Computed values

Pt3S3SeTe2, freestanding sheet, biaxial strain ε∥ = -1%
functional: DFT-LDA
calculated band gap: 1.08 eV

Hf3O8Ti (Cmmm), using the Hf3ZrO8 cell parameters
functional: SCAN
calculated band gap: 1.95 eV

AlGa2N3 (P3m1), under uniaxial strain of -2% in the [11-20] direction
functional: HSE06@PBE
calculated band gap: 3.63 eV
lab value: AlGa2N3 (alloy, P63mc): band gap 4.09 eV (film, photoluminescence peak)

K4PbCS (R3m)
functional: PBE+D3(BJ)
calculated band gap: 0.99 eV

HfWO4 (P4/mmm)
functional: PW91
calculated band gap: 0.00 eV

B-O5Ta2
functional: HSE06@PBE
calculated band gap: 4.88 eV
lab value: O5Ta2 (phase not stated): band gap 3.9 eV

FNPbSr (R3m)
functional: DFT (PBEsol)
calculated band gap: 1.48 eV

3C-AlN
functional: PBE0
calculated band gap: 5.31 eV
lab value: band gap 5.34 eV (zinc blende, indirect)

CdGe2I6 (P-3m1), +3% equibiaxial strain in (0001), other strain components zero
functional: rev-vdW-DF2
calculated band gap: 1.87 eV

Bi2LiNaO6 (R3)
functional: HSE06@PBE
calculated band gap: 1.58 eV

N8Si5Ti (R-3m)
functional: HSE06 hybrid DFT
calculated band gap: 2.27 eV

Al3As2N (I-4m2)
functional: PBE+D3(BJ)
calculated band gap: 0.30 eV